{"formula": "TaZr₂HfSi₄", "sg": "Pmm2", "xc": "DFT (PBE)", "density of states N(E) averaged over approximately EF ± 0.2 eV [states/eV per atom]": 0.475}
{"formula": "SnCs₂GeBr₆", "sg": "P4/mmm", "xc": "WC", "remark": "doubtful: it includes the strain energy of another functional's geometry", "ΔHf [eV/atom]": -1.43}
{"formula": "GaIn₃P₄", "sg": "P4̄3m", "case": "uniaxially strained by -3.6% along [110]", "xc": "GW (G₀W₀@PBE)", "computed direct gap Eg,dir [eV]": 1.242, "experiment": "In0.75Ga0.25P (P63mc): band gap = 1.6 eV (nanostructure, 10 K, photoluminescence assigned to band-to-band emission)"}
{"formula": "Sn₂AuAg₅", "sg": "Pm", "case": "at the lattice parameters of Ag₅CuSn₂", "xc": "r2SCAN meta-GGA", "density of states N(E) averaged over approximately EF ± 0.2 eV [states/eV per atom]": 0.251}
{"formula": "AlInB₂N₄", "sg": "Pm", "xc": "PET-OMat-S (machine-learned potential)", "Voigt–Reuss–Hill shear modulus [GPa]": 77.45, "VRH Young's modulus [GPa]": 202.7, "Hill-averaged Poisson ratio": 0.308, "polycrystalline P-wave velocity [km/s]": 8.015, "shear sound speed (polycrystalline) [km/s]": 4.220, "Debye temperature from elastic constants [K]": 642.1}
{"formula": "ZrHfS₄", "sg": "P3̄m1", "case": "uniaxially strained by -0.8% along [11̄00]", "xc": "PET-OMat-S+D3(BJ) (machine-learned potential)", "cell volume per atom [Å³ per atom]": 21.5}
{"formula": "TiNiCl₆", "sg": "R3", "xc": "rev-vdW-DF2", "magnetic moment per atom [μB/atom]": 0.25}
{"formula": "WZrLi₂O₆", "sg": "R3", "xc": "vdW-DF-cx", "remark": "doubtful", "conduction-band effective mass [m_0]": 1.18}
{"formula": "InSc₂N₃", "sg": "I4/mmm", "case": "uniaxially strained by -0.75% along [110]", "xc": "r2SCAN meta-GGA", "total energy per atom referenced to zero strain [meV per atom]": 0.701, "stress along the uniaxial loading direction (positive for tension) [GPa]": -2.306}
{"formula": "Li4BaSe2I2", "sg": "P4/mmm", "xc": "DFT (PBEsol)", "mean high-frequency relative permittivity": 4.125, "static refractive index n(0) averaged over directions": 2.031}
{"formula": "TiSi₃O₈", "sg": "C2/m", "case": "at the lattice parameters of GeSi₃O₈", "xc": "PBE0", "computed energy gap [eV]": 4.39}
{"formula": "Ba2TiSnO6", "sg": "P4/mmm", "xc": "B3LYP", "computed energy gap [eV]": 4.18}